Computed values

Rb2BaNi2O5 (space group Cmcm) / r2SCAN+U / largest atomic moment: 1.74 μB / magnetisation: 0.00 T / lead of parallel spins over the best other order: -218.1 meV per magnetic atom
NaMnCl3 (sodium manganese trichloride) (space group No. 148) / r²SCAN / density: 2.64 g/cm³ / energy above competing phases: 4 meV/atom / cohesive energy: 3.45 eV/atom [experiment: density = 2.62 g/cm³ (ilmenite type, 293 K, immersion in toluene)]
Fe2MnSn (space group Cmcm) / PBE / volume: 14.1 Å³ per atom
Au3In2Sn4 (space group No. 44) / r²SCAN / volume: 24.7 Å³ per atom
SrBi2O4 (space group No. 139) / r2SCAN+rVV10 / calculated band gap: 0.72 eV
Rb2CrBr4 (space group No. 64) / r2SCAN+rVV10 fit to orders, mean field / mean-field Curie temperature by the fit to orders: 624 K
HfGeTe (space group P4/nmm) / PBE / volume: 21.6 Å³ per atom [experiment: volume = 21.22 Å³/atom (diffraction)]
LiTeO2Br (space group No. 11) / HSE06 / calculated band gap: 3.52 eV
KNbCl6 (potassium hexachloroniobate(V)) (space group No. 149) / HSE06 / calculated band gap: 3.49 eV
CuMnVO5 (space group No. 15) / r2SCAN+U / density: 4.37 g/cm³ / energy above competing phases: 43 meV/atom
K2Pd3Te4 (space group No. 69) / r2SCAN with spin-orbit coupling / band gap with spin-orbit coupling in r2SCAN: 0.35 eV
NaLi2AlF6 (space group Pna21) / r²SCAN / electronic permittivity by r2SCAN: 1.87
Lu2In (space group No. 62) / r²SCAN / bulk modulus: 58 GPa
NaLiTe (space group No. 62) / HSE06 / calculated least direct gap: 3.17 eV / calculated band gap with spin-orbit coupling: 2.92 eV
Ta3Os (space group No. 223), pair: Os Ta / PET-MAD, in a cluster expansion on structures that the potential relaxed and DFT didn't (remark: or higher) / disordering temperature by a learned potential's cluster expansion: 4000 K / temperature of full disorder by a learned potential's cluster expansion: 4000 K
CuH2F4 (space group No. 14) / r²SCAN / calculated band gap: 1.62 eV
Cs2BaEuI6 (space group No. 146) / PBE / density: 3.79 g/cm³ / energy above competing phases: 24 meV/atom / cohesive energy: 2.97 eV/atom
Ba2LaCu2TaO8 (space group P4/mmm) / r²SCAN / density: 7.41 g/cm³ / energy above competing phases: -22 meV/atom / cohesive energy: 5.97 eV/atom
Mn2CoSnN (space group No. 123) / r²SCAN / largest atomic moment: 3.13 μB / magnetisation: 0.25 T / size of the spin polarisation at Fermi level: 28 % / lead of parallel spins over the best other order: -76.5 meV per magnetic atom
Sr2Hg2FeO5 (space group R-3m) / r2SCAN+U / calculated least direct gap: 1.71 eV
Bi2B3O6(PO4) (space group No. 5) / r²SCAN / density: 5.52 g/cm³ / energy above competing phases: 28 meV/atom / cohesive energy: 5.63 eV/atom
scheelite-type SrZnF4 / r2SCAN+rVV10 / net magnetic moment: 0.00 μB per atom
MnFeF4 (space group I41md) / r2SCAN+U+rVV10 / density: 4.11 g/cm³ / energy above competing phases: 5 meV/atom
vacancy-ordered double perovskite cesium tellurium chloride / HSEsol / calculated least direct gap: 3.59 eV / calculated band gap with spin-orbit coupling: 3.26 eV / density: 3.49 g/cm³ / energy above competing phases: -83 meV/atom [experiment: optical gap = 3.15 eV (powder, 300 K, UV-vis absorption), density = 3.51 g/cm³ (cubic)]